Relaxed structures from a DFT study of interstitial Cl in As2Se3 (P21/c)

They can include metastable forms and reference structures, such as a clean host or a free molecule. Learned potentials proposed many of the starting structures, and made any amorphous part.

A periodic cell (As24ClSe36, charge +2, net moment 1 μB), relaxed in DD-RSH-CAM:
61
Lattice="0 9.9959 0 0.1042 0 12.0943 12.9675 0 0.0064" pbc="T T T"
As 3.718 6.712 0.171
As 8.199 6.762 0.185
As 12.589 6.76 0.322
Se 4.423 8.786 1.13
Se 8.832 8.828 1.183
Se 0.22 8.843 1.28
Se 1.968 2.061 1.399
Se 10.511 2.164 1.445
Se 6.159 2.088 1.497
Se 6.628 5.949 1.842
Se 2.302 5.965 1.949
Se 10.945 5.987 1.905
As 6.007 8.053 2.804
As 10.413 8.121 2.846
As 1.805 8.107 2.935
As 4.676 3.023 3.181
As 0.557 3.063 3.153
As 9.224 3.182 3.21
Se 4.03 0.894 4.089
Se 8.653 1.05 4.133
Se 12.902 0.98 4.191
Se 4.669 7.033 4.557
Se 9.034 7.158 4.627
Se 11.087 3.933 4.686
Se 0.41 7.147 4.66
Se 6.218 3.708 4.877
Se 2.057 3.824 4.879
As 6.864 1.576 5.682
As 2.656 1.747 5.883
As 11.486 1.894 5.915
As 6.063 8.186 6.189
As 1.907 8.274 6.212
As 10.394 8.353 6.213
Se 9.098 4.4 6.414
Se 2.513 6.211 7.247
Cl 11.29 6.59 7.232
Se 8.314 2.483 7.438
Se 6.465 6.141 7.358
Se 4.133 2.897 7.477
Se 12.838 3.028 7.57
Se 8.845 8.948 7.945
Se 4.57 9.12 7.888
Se 0.514 9.202 7.99
As 8.197 6.846 8.91
As 4.051 7.012 8.907
As 2.715 1.999 9.223
As 11.409 2.009 9.26
As 0.325 7.23 9.283
As 6.706 1.853 9.489
Se 2.212 4.109 10.236
Se 10.716 4.089 10.218
Se 6.377 4.074 10.259
Se 6.908 7.915 10.641
Se 2.458 8.08 10.598
Se 11.524 8.03 10.694
Se 4.332 1.241 10.903
Se 8.489 1.204 10.956
Se 12.936 1.272 10.959
As 0.675 3.314 11.943
As 9.186 3.291 11.905
As 4.862 3.296 12.02
